DFT results

| formula | symmetry | system | theory | remark | result | observed |
|---|---|---|---|---|---|---|
| NdOBr (neodymium oxide bromide) | P4/nmm, #129 | - | r²SCAN+rVV10 | - | ρ 6.52 g/cc; E_compound − E_competing phases -156 meV atom⁻¹ | - |
| Rh2Ti3Cl18 (rhodium titanium chloride) | I4122, #98 | - | r²SCAN+U | - | ρ 2.78 g/cc; E_compound − E_competing phases 39 meV atom⁻¹ | - |
| Zn3In36CrN40 (zinc indium chromium nitride) | Pm, #6 | (100) face, nonmagnetic calculation | r²SCAN | - | surface energy σ 0.9 J/m2 | - |
| Al3VO6 (aluminum vanadium oxide) | P-1, #2 | - | r²SCAN+U | - | ρ 4.23 g/cc | - |
| Hf5Si4 (hafnium silicide) | Pnma, #62 | - | r²SCAN | - | mean atomic volume 18 Å3/atom | - |
| Cu5TaO6 | C2/m | - | r²SCAN+U+rVV10 | - | G 37 GPa; modulus of elasticity 102 GPa | - |
| Gd2IrO6 (gadolinium iridium oxide) | P2/c, #13 | - | r²SCAN | - | formation energy -2.4 eV per atom | - |
| AgAl(NH3)F4 | P21, #4 | - | HSE | - | calculated minimum direct energy gap 4.36 eV; calculated band-gap energy (incl. SOC) 4.28 eV | - |
| BaZnSi (barium zinc silicide) | P63/mmc, #194 | - | r²SCAN | - | bulk modulus B 48 GPa | - |
| YSI(0001) surface | R3m, #160 | - | r²SCAN+rVV10 | - | surface energy σ 0.1 J/m2 | - |
| K8Zn11GeS16 | C2 | - | r²SCAN | - | mean atomic volume 23 Å3/atom | - |
| Mg7Hg8TcSe8S8 | R3m, #160 | - | r²SCAN+rVV10 | - | formation energy -0.7 eV per atom | - |
| YZnAsO | R-3m | interstitial H | a hydrogen-like model (on r²SCAN's band mass) | a hydrogen-like estimate | acceptor transition level relative to the valence band maximum 0.02 eV; deepest defect energy level (above the VBM or below the CBM, whichever is closer) 0.02 eV | - |
| CdS2 (cadmium sulfide) | Pbca, #61 | (001) face | r²SCAN+rVV10 | - | surface energy σ 0.4 J/m2 | - |
| NiAl4GeO9(110) surface | P-1, #2 | - | r²SCAN+U | - | surface energy σ 1.7 J/m2 | - |
| AgZn2AlS4 (silver zinc aluminum sulfide) | I-42m, #121 | (110) face | r²SCAN | - | surface energy σ 0.6 J/m2 | - |
| TlYSe2 | Fd-3m | - | HSE06+D3 | - | net magnetic moment μ 0.0 μB per atom | - |
| intermetallic CrCo2Pt4 | C2/m, #12 | - | r²SCAN | - | formation energy -0.2 eV per atom | - |
| Sr3LaTa3O11(O2) | P1 | - | HSE | - | calculated band gap E_g 4.8 eV | - |
| CsPt3Ga4 | R-3m | - | r²SCAN+rVV10 | - | mean atomic volume 22 Å3/atom | - |
| BaLuAuSe3 (barium lutetium gold selenide) | Cmcm, #63 | - | HSE | - | calculated band gap E_g 2.0 eV | - |
| α-TiAu | - | - | r²SCAN | - | mean atomic volume 17 Å3/atom | TiAu (Pm-3m): volume 17.23 Å³/atom (diffraction) |
| Ti3AlGeSi4(001) surface | I41/amd, #141 | - | r²SCAN | - | surface energy σ 1.7 J/m2 | - |
| Be2GeSiP4(101) surface | I-42m, #121 | - | r²SCAN+rVV10 | - | surface energy σ 1.5 J/m2 | - |
| KBiO(SO4) | I-4, #82 | - | r²SCAN | - | net magnetic moment μ 0.0 μB per atom | - |
| LuYAl2O6 | Pmn21 | - | HSE | - | net magnetic moment μ 0.0 μB per atom | - |
| Rb2NiTeO6 | P-3m1, #164 | - | r²SCAN+U | - | G 20 GPa; modulus of elasticity 51 GPa | - |
| half-Heusler ScAuSn | F-43m, #216 | - | r²SCAN | - | formation energy -0.8 eV per atom | - |
| intermetallic TaAu2 | P4/nmm, #129 | - | r²SCAN | - | formation energy -0.1 eV per atom | - |
| pure-silica zeolite RHO (silicon dioxide) | - | - | r²SCAN | - | mean atomic volume 23 Å3/atom | SiO2 (P3121): volume 12.62 Å³/atom (diffraction) |
| intermetallic LuPtAl | Pnma, #62 | - | r²SCAN | - | spin polarization of the current (negative for minority spin) 0.00 %; lowest intraband plasma frequency over all polarization directions 3.17 eV; maximum plasma frequency over all directions 4.26 eV; ρλ product 18.5 10⁻¹⁶ Ω m²; resistivity times electron mean free path along the axis where the product is smallest 15.8 10⁻¹⁶ Ω m²; resistivity × electron MFP, worst axis 25.1 10⁻¹⁶ Ω m² | - |
| RhPtSb (rhodium platinum antimonide) | Pnma, #62 | (210) face | r²SCAN | - | workfunction 4.8 eV | - |